C28H15N5 (P-1): calculated and measured properties

Volume. Calculations give 10.21 Å³/atom with rVV10. Experiment gives 10.91 Å³/atom (293 K, diffraction).